WMoTe4, 2D sheet, +0.75% in-plane uniaxial strain perpendicular to the shortest lattice vector
functional: DFT (PBEsol)
electron affinity: 3.70 eV

NbSTe in P3m1, No. 156, P3m1 ordering, 20% unlike pairs
functional: PBE+D3(BJ)
volume per atom: 21.6 Å3/atom

Cd2SSe in P3m1, No. 156, under biaxial strain of +2.25% in the (0001) plane, other dimensions fixed
functional: DFT (PBEsol)
calculated bandgap: 0.59 eV

SiSn in Fm-3m
functional: optB88-vdW
formation enthalpy: 0.45 eV/atom

Mg3CdO4 in Pm-3m, No. 221, at 6 GPa
functional: DFT-LDA
volume per atom: 10.0 Å3/atom

Mg2PbZrO6 in Fm-3m
functional: DFT (PBE)
remark: doubtful: it includes the strain energy of another functional's geometry
formation enthalpy: -1.64 eV/atom

WS2 in P63/mmc, +2.4% uniaxial strain along [11-20], other dimensions held
functional: GW (G₀W₀@PBE)
remark: doubtful: the step to a band edge, which was taken from another method's bands, may not hold here
calculated bandgap: 1.31 eV
observed: WS2 (layered van der Waals crystal, P63/mmc): band gap = 1.4 eV (300 K, ionic liquid-gated ambipolar transistor transfer curves)

Pd3ZnO4 in Pm-3n, No. 223
functional: DFT (PBE)
incompressibility: 173 GPa

V2O5, 2D sheet, εxx = +2.4%, other strain components zero, x ∥ shortest lattice vector
functional: DFT (PBE)
energy relative to the unstrained structure: 4.269 meV per atom
σ2D (uniaxial, tensile positive): 2.056 N/m

AuTlAsCl in P3m1, No. 156, at 2 GPa
functional: rev-vdW-DF2
lattice parameter a: 4.257 angstrom
unit-cell edge length c: 7.318 angstrom
mass density: 7.398 g/cc
mean nearest-neighbour distance: 2.658 angstrom
shortest Cl–neighbor distance in the first coordination shell: 2.855 angstrom
distance from chlorine to the furthest atom in its first coordination sphere: 2.855 angstrom

Zr4CoSb in P4/mcc, No. 124
functional: DFT (PBE)
lattice parameter a: 6.623 angstrom
unit-cell edge length c: 5.715 angstrom

CdHg3Zn2O6 in P3m1, No. 156, at 6 GPa
functional: BLYP
volume per atom: 15.6 Å3/atom